D022 VPt₃ (No. 139), spins antiparallel between neighbouring (110) planes by DFT (r2SCAN) => net magnetic moment μ 0.0 Bohr magnetons per atom; vs measured: VPt3 (I4/mmm): saturation moment per atom = 0.025 μB (4.2 K, high-field magnetization to 150 kOe)
tetragonal SRO (No. 140), at 4.5 GPa by r²SCAN+rVV10 => net magnetic moment μ 0.4 Bohr magnetons per atom; vs measured: SrRuO3 (Pnma): net moment = 0.324 μB/atom (roughly, extrapolated to 0 K, by SQUID magnetometry, on a single crystal)
Fe4ZnGaN2 (P-6m2) by r²SCAN+rVV10 => net magnetic moment μ 0.9 Bohr magnetons per atom
MnFe₅Co₂ (No. 47), in the MnFe₅Pd₂ lattice by vdW-DF2 => net magnetic moment μ 2.5 Bohr magnetons per atom
K₂CrCl₂Br₂ (No. 139) by DFT (PBEsol) => net magnetic moment μ 0.6 Bohr magnetons per atom
La₂NiVO₆ (No. 148) by DFT (PBEsol) => net magnetic moment μ 0.1 Bohr magnetons per atom
CoPd₅ (No. 155), -3% (0001) biaxial strain by DFT (PBEsol) => net magnetic moment μ 0.6 Bohr magnetons per atom
Ta2MoPd9 (P4/mmm), +3.6% biaxial strain in the (001) plane, other dimensions held by DFT (PBEsol) (remark: doubtful) => net magnetic moment μ 0.3 Bohr magnetons per atom